HSEsol gives KYSiSe2S2 (space group P21) a theoretical direct band gap of 3.395 eV.

r²SCAN-L predicts that monoclinic CaCl4Pb (space group C2/m, no. 12) (remark: doubtful: it includes the strain energy of another functional's geometry) has a heat of formation of -1.96 eV/atom.

SCAN predicts that hexagonal STeY2 (space group P6_3/mmc, no. 194) has a DOS within ~0.2 eV of EF of 0.269 states/eV per atom.

DFT-HSE06 gives cubic USb2 (uranium diantimonide) (space group Pa-3, no. 205) a total magnetic moment per atom of 0.67 Bohr magnetons per atom.

rVV10 gives tetragonal CrFe5Zn2 (space group I4/mmm, no. 139) (remark: doubtful) an average volume per atom of 11.8 Å³ per atom.

DFT-r2SCAN gives PdSi3 (space group Pmmn) (remark: doubtful) a DOS within ~0.2 eV of EF of 0.277 states/eV per atom.

DFT-r2SCAN gives monoclinic As4CdGa4Se (space group Cm, no. 8) an electron band mass of 0.05 m0.

DFT-HSE06 predicts that LiLaTi2O6 (space group R3) has a theoretical bandgap of 4.27 eV.

HSE06+D3 gives monoclinic C10H8N2 (space group P2_1/c, no. 14) (uniaxial strain ∥ [001]: +3%) an average volume per atom of 10.6 Å³ per atom. In the lab, unstrained C10H8N2 (P21/c) shows a volume of 10.67 Å³/atom (100 K, diffraction).

DFT-r2SCAN gives cubic Ag3NaTe4Ti (space group P-43m, no. 215) an average volume per atom of 31.7 Å³ per atom.

DFT-HSE06 predicts that trigonal Cd5Pb3S8 (space group P3m1, no. 156) has a theoretical direct band gap of 2.239 eV.

SevenNet-0 (machine-learned potential) gives V3RhGaTe8 (space group R3m) an average volume per atom of 26.0 Å³ per atom.

DFT-PBEsol predicts that monoclinic AlCo4Ni3 (space group P2/m, no. 10) has a mean Al-site bond distance (CN = 12) of 2.484 Å.

DFT (LDA) predicts that rhombohedral N7Ti5WZr (space group R3m, no. 160) has a DOS within ~0.4 eV of EF of 0.419 states/eV per atom.

MEAM (force field) predicts that L12 FePt3 (space group Pm-3m, no. 221) (biaxially strained by -0.8% in the (001) plane) (remark: not the ground state) has an average volume per atom of 14.1 Å³ per atom. When unstrained FePt3 (Pm-3m) is measured, the volume is 14.42 Å³/atom (diffraction).

DFT-r2SCAN predicts that orthorhombic PtRh2Sr2 (space group Immm, no. 71) has a theoretical bandgap of 0.00 eV.

PET-OMAD-S (machine-learned potential) predicts that orthorhombic BaNaTe3Y (space group Cmcm, no. 63) has a shear modulus (VRH average) of 17.89 GPa, a Young's modulus (Voigt–Reuss–Hill average) of 45.22 GPa, a Poisson's ratio (Voigt–Reuss–Hill average) of 0.264, a longitudinal wave velocity of the polycrystalline aggregate of 3.227 km/s, a S-wave velocity of the polycrystalline material of 1.829 km/s and a Debye temperature from elastic wave velocities of 189.3 K.

DFT-r2SCAN gives Pd5Sn (space group Pmmn) (on the lattice of Pd5Al) a DOS within ~0.4 eV of EF of 0.630 states/eV per atom, a shear modulus (VRH average) of 63.31 GPa, a Young's modulus (Voigt–Reuss–Hill average) of 174.8 GPa, a Poisson's ratio (Voigt–Reuss–Hill average) of 0.380, a longitudinal wave velocity of the polycrystalline aggregate of 5.159 km/s and a S-wave velocity of the polycrystalline material of 2.268 km/s.

vdW-DF-cx gives orthorhombic NiRu4 (space group Immm, no. 71) a DOS within ~0.2 eV of EF of 0.997 states/eV per atom.

r²SCAN+D3(BJ) predicts that TaNb2MoS8 (space group Pmm2) (at 1 GPa) has an average volume per atom of 18.7 Å³ per atom.

DFT-PBEsol predicts that paraelectric barium aluminum oxide (+2.4% strain along the [0001] axis, no transverse cell relaxation) (remark: doubtful) has a harmonic mean of the directional hole effective masses of 1.966 m0.

DFT-r2SCAN predicts that O3-lithium chromite (ferromagnetic (10-11) planes stacked antiferromagnetically) has a highest spin magnetic moment among all atomic sites of 2.775 μB. Experimentally, LiCrO2 (R-3m) has an ordered moment of 2.68 μB (for Cr, give or take 0.13).

DFT-r2SCAN gives SnGe2SeTe2 (space group P-3m1) (+1% biaxial strain in the (11-20) plane) an average volume per atom of 27.2 Å³ per atom.

r²SCAN-L predicts that monoclinic YS2 (yttrium disulfide) (space group P2_1/c, no. 14) has a heat of formation of -1.95 eV/atom.